DFT results

DFT (r2SCAN) predicts that monoclinic Ag2SnPbBr6 (Cm, #8) has a calculated bandgap of 2.82 eV.
hybrid DFT (HSE06) predicts that monoclinic Hg2Zn2Se3Te (Pm, #6) (on the lattice of Cd2Zn2Se3Te) has a calculated bandgap of 0.78 eV.
hybrid DFT (HSE06) gives monoclinic ZrWTi2Si4 (Pm, #6) a calculated bandgap of 0.00 eV.
DFT (r2SCAN) predicts that InGaSe2I2 (Cm) (+1.5% biaxial strain in the (010) plane) has a calculated bandgap of 1.51 eV.
hybrid DFT (HSE06) predicts that RuAl2 (Fddd) (-1.5% uniaxial strain along [010]) has a calculated bandgap of 0.58 eV. In the lab, unstrained RuAl2 (Fddd) shows a band gap of 0.3 eV (polycrystal, 95% dense, Arrhenius fit of resistivity above 500 K).
hybrid DFT (HSE06) gives monoclinic Rb2GeSeTe (P21/m, #11) a calculated bandgap of 1.24 eV.
HISS predicts that Ga8N5P3 (P3m1) has a calculated bandgap of 0.00 eV.
TASK gives rhombohedral K2MgC2O6 (R-3m, #166) a calculated bandgap of 5.93 eV.
HISS predicts that tetragonal TiVSi (P4/nmm, #129) has a calculated bandgap of 0.00 eV.
DFT (r2SCAN) predicts that MnAu5 (P-62m) (+6.75% shear strain between [0001] and [1-100]) has a calculated bandgap of 0.00 eV.
DFT (r2SCAN) gives Li2AlGaI8 (C2) (+1.5% uniaxial strain along [001], other dimensions held) a calculated bandgap of 3.17 eV.
r2SCAN+D3(BJ) gives RuO4 (C2/c) (at 3 GPa) a calculated bandgap of 2.48 eV.